| formula | symmetry | case | measured | theory | result |
|---|---|---|---|---|---|
| Se8 Sn3 Ti1 | - | atomically thin sheet, uniaxial ΔL/L0 = +0.75% along the in-plane direction orthogonal to a shortest lattice vector | - | r2SCAN meta-GGA | energy difference ΔE with respect to the unstrained lattice 0.472 meV per atom; uniaxial stress (tension positive) 0.442 N/m |
| orthorhombic Al2 Ga1 In3 Sb6 | C222 | - | - | SevenNet-l3i5 (machine-learned potential) | incompressibility 38 GPa |
| tetragonal Co2 Ge1 Nb2 Si1 | P-4m2 | uniaxial strain ε = -1.2% along [001] | - | r2SCAN meta-GGA | orientationally averaged effective hole mass (harmonic average) 0.574 m₀; energy difference ΔE with respect to the unstrained lattice 2.009 meV per atom; axial stress under uniaxial loading (tensile positive) -3.591 GPa |
| tetragonal Au2 Ca2 F2 S1 Te1 | P4mm | - | - | rev-vdW-DF2 | crystal density 7.447 g/cc; mean nearest-neighbour (NN) spacing 2.579 angstrom; unit-cell edge length a 4.000 angstrom; length of lattice vector c 9.362 angstrom; mean bond length between the Au site and its 8 nearest neighbours 2.837 angstrom |
| orthorhombic Fe1 Ni4 Pt3 | Pmm2 | - | - | DFT (PBEsol) | crystal density 14.58 g/cc; mean nearest-neighbour (NN) spacing 2.504 angstrom; unit-cell edge length a 2.641 angstrom; lattice constant b 3.584 angstrom; length of lattice vector c 10.54 angstrom; mean bond length between the Fe site and its 12 nearest neighbours 2.610 angstrom |
| monoclinic Mo2 S3 | P2₁/m | (001) biaxial strain, ε∥ = +2.25%, ε⊥ = 0 | - | DFT (PBEsol) | energy difference ΔE with respect to the unstrained lattice 12.11 meV per atom; mean biaxial stress (tension positive) 5.439 GPa |
| C5H3Cl2HgI2N | C2/c | - | volume 19.44 Å³/atom (110 K, diffraction) | rVV10 | volume per atom 19.1 Å^3/atom |
| orthorhombic Br1 H3 Pb1 | Cmc2₁ | - | - | r2SCAN+D3(BJ) | computed bandgap energy 3.37 eV |